Volume, by material and method

### (NH4)3Ta2(NH)3Cl7 (Cmcm)
| source | value | notes |
|---|---|---|
| lab | 12.52 Å³/atom | diffraction |
| r2SCAN+rVV10 | 13.29 Å³/atom | calculated |

### Ba2PdF6 (Cmce)
| source | value | notes |
|---|---|---|
| lab | 18.02 Å³/atom | diffraction |
| r2SCAN+rVV10 | 16.08 Å³/atom | calculated |
| r2SCAN meta-GGA | 18.22 Å³/atom | calculated |

### La6N3S4Br (Pnma)
| source | value | notes |
|---|---|---|
| lab | 23.52 Å³/atom | diffraction |
| r2SCAN meta-GGA | 23.97 Å³/atom | calculated |

### YB4 (P4/mbm)
| source | value | notes |
|---|---|---|
| lab | 10.16 Å³/atom | diffraction |
| HSE06 hybrid DFT | 10.04 Å³/atom | calculated |
| DFT (PBE) | 10.14 Å³/atom | calculated |
| rev-vdW-DF2 | 10.07 Å³/atom | calculated |
| r2SCAN meta-GGA | 10.13 Å³/atom | calculated |
| DFT-LDA | 9.751 Å³/atom | calculated |
| PBE0 | 10.04 Å³/atom | calculated |
| BLYP | 10.37 Å³/atom | calculated |
| DFT (PBEsol) | 9.953 Å³/atom | calculated |